Computed values

When the (001) wolframite WNiO₄ surface (5.0 Å thick layer) is calculated with PBE, the ionization potential is 6.57 eV.
When Ni₃Co₃Fe₂ (P4mm) is calculated with SevenNet-0 (machine-learned potential), the elastic constant C44 is 72.70 GPa.
When Cd₄SeS₃ (P-43m) is calculated with WC (remark: doubtful: it includes the strain energy of another functional's geometry), the energy of mixing from CdS and CdSe in the F-43m structure is 4.365 meV/atom.
When the (100) Bi₂Sr₄O surface (I4/mmm) (12.6 Å thick layer) is calculated with MACE-MPA-0+D3(BJ) (machine-learned potential), the surface energy is 0.81 J/m².
We ran vdW-DF-cx on the neutral copper interstitial in Ba₂SbVO₆ (P4/mmm) (cell size N_atoms = 30) and found that its density of states within about 0.4 eV of the Fermi level is 0.300 states/eV per atom, its spin polarisation near the Fermi level is 78.13 %, its net spin moment of the cell is 4.54 μB and its largest spin moment on one atom is 1.404 μB.
We ran PBE on the (11-20) CdMgTe₂ surface (R3m) (9.3 Å thick layer) and found that its mean distance to the nearest neighbour is 2.785 Å, its distance between the film's outermost nuclei is 7.502 Å and its shortest distance between two atoms is 2.761 Å.
When Ru substituting for Ga in GaP (P3m1) (1 in 18) is calculated with PBE0, the largest spin moment on one atom is 0.477 μB.
When the (010) M-NbYO₄ surface (10.9 Å thick layer) is calculated with PBEsol, the surface energy is 1.30 J/m².
We ran r²SCAN on InMo₃Te₃ (P6₃/m) and found that its formation energy is -0.30 eV per atom.
When WNb₂TaO₈ (P-1) is calculated with MACE-MPA-0 (machine-learned potential) (remark: doubtful: it relaxed to a cell whose proportions differ from the given one's by over 8%), the bulk modulus is 178 GPa.
Experimentally, GaInP2 (phase not stated) has a band gap of 1.8 eV. We ran HSE06@PBE on GaInP₂ (Pmn2₁) and found that its calculated band gap is 1.85 eV.
When S substituting for Se (next to 3 Mo) in TaMoSe4 (P-6m2) (1 in 16) is calculated with PBE, the density of states within about 0.4 eV of the Fermi level is 0.359 states/eV per atom.
We ran PBEsol on the (10-10) Mo₂AlKO₈ surface (P-3m1) (9.7 Å thick layer) and found that its electron affinity is 5.76 eV.
We ran PBE on Hf substituting for Ti (site 2 of 3) in Ti4Mo4C5 (Cm) (1 in 8) and found that its lattice constant a is 10.45 Å, its lattice constant b is 6.118 Å, its lattice constant c is 6.070 Å, its mean distance from the doped site to its 3 nearest neighbours is 2.253 Å and its change in volume per atom is 1.161 %.
In the lab, GeSe (Pnma) shows an electron affinity of 4.27 eV (ionisation energy less the band gap). We ran HSE06 on a 2D form of α-GeSe (thickness 1 layer) and found that its electron affinity is 3.19 eV.
When a neutral Ti vacancy (site 1 of 2) in Ti2TaWN2 (P4mm) (24-atom cell) is calculated with PBEsol, the density of states within about 0.4 eV of the Fermi level is 0.763 states/eV per atom.
We ran vdW-DF-cx on the (100) surface of IrCuAl4 (I422) (12.1 Å film) (remark: doubtful: it includes the strain energy of another functional's geometry) and found that its surface energy is 1.89 J/m².
When a sheet of In4Se3S (Cm) (2 layers) is calculated with PBE+D3(BJ) (remark: doubtful), the ionization potential is 5.67 eV.
We ran SevenNet-l3i5 (machine-learned potential) on ZnHg₃Cd₂Se₃Te₃ (Cm) and found that its transverse speed of sound in a polycrystal is 1.354 km/s and its elastic Debye temperature is 142.4 K.
We ran LDA on the (11-20) AlGaHgO₄ surface (R3m) (4.7 Å thick layer) and found that its ionization potential is 6.91 eV.
When a neutral zinc vacancy defect in SnZnO₃ (R32) (cell size N_atoms = 40) is calculated with LDA, the net spin moment of the cell is 2 μB and the largest spin moment on one atom is 0.282 μB.
We ran optB88-vdW on the (001) C49 TiSi₂ surface (Cmcm) (7.1 Å thick layer) and found that its density of states within about 0.2 eV of the Fermi level is 0.446 states/eV per atom.
We ran PBE on Ga₃PtY (I-4m2) and found that its calculated band gap is 0.00 eV.
When the neutral hydrogen interstitial in HfGeSi₄N₈ (I-4) (28-atom host supercell, chemical potentials taken from the elemental phases) is calculated with r²SCAN (remark: doubtful: it includes the strain energy of another functional's geometry), the formation energy is 1.86 eV.